First-principles data

r2SCAN meta-GGA run on ScBiS3 (R3c, rhombohedral), +1.6% uniaxial strain along [1-100] finished: volume = 24.1 Å³ per atom
rVV10 run on Mo3SSe4Te (Cm, monoclinic), -3.6% biaxial strain in the (100) plane, other dimensions held finished: calculated smallest direct gap = 1.142 eV
PET-OMat-S+D3(BJ) (machine-learned potential) run on LiAlS2 (I-42d, tetragonal) finished: shear modulus (Hill average) = 23.85 GPa, Young's modulus (Hill average) = 61.99 GPa, elastic constant C11 = 73.68 GPa, elastic constant C12 = 34.85 GPa, elastic constant C13 = 44.80 GPa, elastic constant C33 = 68.64 GPa
DFT-LDA run on VSn (P6/mmm, hexagonal) finished: volume = 18.8 Å³ per atom
DFT (PBEsol) run on CdPdAu6 (I4/mmm, tetragonal), at 4 GPa (remark: doubtful) finished: density of states within about 0.2 eV of the Fermi level = 0.301 states/eV per atom
r2SCAN meta-GGA run on CdPb2SeTe2 (I-4m2, tetragonal) (remark: doubtful) finished: hole mass (harmonic mean over directions) = 1.231 m_e
HSE06+D3 run on Li2TiCl6 (R-3, rhombohedral), on the lattice of Li2HfCl6 finished: calculated smallest direct gap = 3.634 eV
PET-MAD-S 1.6 (machine-learned potential) run on Y2AuCu (P4/mmm, tetragonal) finished: formation energy = -0.58 eV per atom
DFT (PBEsol) run on Mg2Zr3O8 (C2/m, monoclinic) finished: static dielectric constant = 19.1
PET-OMat-S (machine-learned potential) run on CsYSe2 (P-3m1, trigonal) finished: bulk modulus = 33 GPa
r2SCAN meta-GGA run on AuScTe2 (I-42d) finished: hole mass (harmonic mean over directions) = 1.034 m_e
DFT (PBEsol) run on ScAlN2 (R3m, rhombohedral), +3% uniaxial strain along [0001], other dimensions held finished: calculated band gap = 2.91 eV
DFT (PBEsol) run on CsAsTe2 (R3m, rhombohedral) finished: formation energy = -0.40 eV per atom
HSE06 hybrid DFT run on Ba4TeS3 (Pm-3m) finished: calculated band gap = 2.79 eV
DFT (PBEsol) run on Zr2TiNi (P4mm, tetragonal) finished: elastic Debye temperature = 319.7 K
r2SCAN meta-GGA run on Hf2ZrVN4 (P-6m2, hexagonal) finished: formation energy = -1.58 eV per atom
HISS run on TaVNi6 (Cmmm, orthorhombic), +3% uniaxial strain along [100] finished: volume = 11.4 Å³ per atom
r2SCAN meta-GGA run on Rb2AcBiS4 (P2/m, monoclinic), at 4 GPa finished: volume = 28.5 Å³ per atom
r2SCAN meta-GGA run on YScAlN3 (P3m1, trigonal), +0.8% uniaxial strain along [1-100] finished: lowest optical phonon at the zone centre (negative if imaginary) = 144.0 cm⁻¹, mean lattice thermal conductivity at 300 K = 6.201 W/(m K), lattice thermal conductivity across the c axis at 300 K = 6.247 W/(m K), lattice thermal conductivity along the c axis at 300 K = 6.109 W/(m K), mean lattice thermal conductivity at 300 K with a single isotope of each element = 6.202 W/(m K)
PBEsol+D3 run on GaAl2PAs2 (I-4m2, tetragonal) (remark: doubtful) finished: mean electron effective mass = 0.33 electron masses
PET-MAD-S 1.6+D3(BJ) (machine-learned potential) run on delafossite CuInO2, -0.5% uniaxial strain along [0001] finished: volume = 13.5 Å³ per atom [measured: unstrained CuInO2 (R-3m): volume = 13.60 Å³/atom (diffraction)]
r²SCAN+rVV10 run on Al3AsSb2 (I-4m2, tetragonal) finished: hole mass (harmonic mean over directions) = 0.218 m_e
DFT (PBEsol) run on TiIrMgAl (F-43m) finished: calculated band gap = 0.90 eV
DFT-LDA run on Pb4CdTeSe4 (I4/m, tetragonal) (remark: doubtful: the cell and its end members may not have kept one structure) finished: energy of mixing from Pb4CdTe5 and Pb4CdSe5 in the I4/m structure = 10.77 meV/atom
HISS run on CaLa2Hg3 (P4/mmm) finished: lowest optical phonon at the zone centre (negative if imaginary) = 42.90 cm⁻¹
r2SCAN meta-GGA run on TiNb2Mo (Fm-3m, cubic) finished: elastic constant C44 = 29.92 GPa, Poisson's ratio (Hill average) = 0.398, longitudinal speed of sound in a polycrystal = 5.380 km/s, transverse speed of sound in a polycrystal = 2.216 km/s, elastic Debye temperature = 290.6 K [measured: TiNb2Mo (alloy, Im-3m): Debye temperature = 322 K (calorimetric, T^3 term of low-temperature heat capacity)]
PBE0 run on xenotime-type GdAsO4, +3.38% shear strain between [110] and [001] finished: net magnetic moment = 1.17 μB per atom
PET-OMat-S (machine-learned potential) run on Mg2AgInSe4 (I-42m, tetragonal), +1.5% biaxial strain in the (100) plane, other dimensions held finished: lowest optical phonon at the zone centre (negative if imaginary) = 45.06 cm⁻¹
DFT (PBEsol) run on FeZnSn2O6 (R3) finished: density of states within about 0.2 eV of the Fermi level = 0.498 states/eV per atom, spin polarisation near the Fermi level = -95.43 %, shear modulus (Hill average) = 47.09 GPa, Young's modulus (Hill average) = 128.9 GPa, elastic constant C11 = 280.3 GPa, elastic constant C12 = 156.3 GPa
SCAN run on SnSi4 (C2/m, monoclinic) (remark: doubtful: it includes the strain energy of another functional's geometry) finished: formation energy = 0.11 eV per atom
PET-MAD-S 1.6 (machine-learned potential) run on MgIn2Se4 (I-42m, tetragonal) finished: lowest optical phonon at the zone centre (negative if imaginary) = 66.42 cm⁻¹
DFT (PBEsol) run on AlB5N6 (P3m1, trigonal), +0.75% biaxial strain in the (0001) plane finished: lowest optical phonon at the zone centre (negative if imaginary) = 154.9 cm⁻¹, mean lattice thermal conductivity at 300 K = 201.2 W/(m K), lattice thermal conductivity across the c axis at 300 K = 259.9 W/(m K), mean lattice thermal conductivity at 300 K with a single isotope of each element = 247.0 W/(m K)